First-principles data

r2SCAN+SOC run on V2NbCN2 in #44 finished: V/N = 10.3 A^3/atom
GGA-PBEsol run on BaAgSn in #129 finished: V/N = 30.2 A^3/atom
LDA run on Mg2ZnCu2O5 in #44 finished: V/N = 11.4 A^3/atom
PET-OMAD-S (machine-learned potential) run on NaMg2InSe4 in #121 finished: V/N = 28.1 A^3/atom
r²SCAN run on BeLiVO4 in I-4, +2.25% biaxial strain in the (100) plane finished: V/N = 11.3 A^3/atom
MACE-MPA-0 (machine-learned potential) run on Ag2Li2SrP2 in R-3m finished: V/N = 18.9 A^3/atom
HSE06 run on Mo2GaC MAX phase in P63/mmc, -2% uniaxial strain along [1-100] finished: V/N = 12.9 A^3/atom
MACE-MPA-0 (machine-learned potential) run on Ni4HgSb in #12 finished: V/N = 14.1 A^3/atom
GGA-PBEsol run on Be2Zn3CdSe2Te4 in #5 finished: V/N = 24.9 A^3/atom
PET-OMat-S (machine-learned potential) run on ZrNi2Si2 in #139 finished: V/N = 13.8 A^3/atom [experimental value: volume 13.61 Å³/atom (diffraction)]
GGA-PBEsol run on KMgAsCl6 in #149 finished: V/N = 27.7 A^3/atom
MACE-MPA-0 (machine-learned potential) run on Ba2Lu2O5 in #123 finished: V/N = 17.6 A^3/atom
HSE06 run on In2AlNAs2 in #156 finished: V/N = 21.8 A^3/atom
HSE06 run on Ge5Si2C in #35, external pressure of 8 GPa finished: V/N = 17.5 A^3/atom
r2SCAN+D3(BJ) run on GeBiTe3 in #162 finished: V/N = 34.1 A^3/atom
GGA-PBEsol run on Ca2Rh3Zn in #166 finished: V/N = 17.3 A^3/atom